DFT results

HSEsol+SOC run on InAl4BSb6 (P3m1) (remark: doubtful: the k-points may have missed a band edge, or a crossing of bands) finished: calculated band gap Eg = 0.5 eV
rVV10 run on Na3Sr3AsSb2 (P-62m), lattice fixed to that of Na3Ba3AsSb2 finished: calculated band gap Eg = 0.6 eV
vdW-DF-C09 run on W3N (P6_322) finished: calculated band gap Eg = 0.0 eV
DD-r2SCANH+SOC run on ordered CdSe0.6Te0.4 (Imm2) finished: calculated band gap Eg = 1.4 eV [experimental value: CdSe0.6Te0.4 (hexagonal, P63mc): band gap = 1.55 eV (film, optical absorption)]
r2SCAN+rVV10 run on Ta5Mo (C2/m), on the lattice of V5Mo finished: calculated band gap Eg = 0.0 eV
hybrid DFT (HSE06) run on Ga5AlN6 (P31m) finished: calculated band gap Eg = 3.6 eV
hybrid DFT (HSE06) run on BSi2As (I-42d), (100)-plane biaxial strain: +0.5% finished: calculated band gap Eg = 0.6 eV
hybrid DFT (HSE06) run on Ba2ReH7 (Cm) finished: calculated band gap Eg = 2.4 eV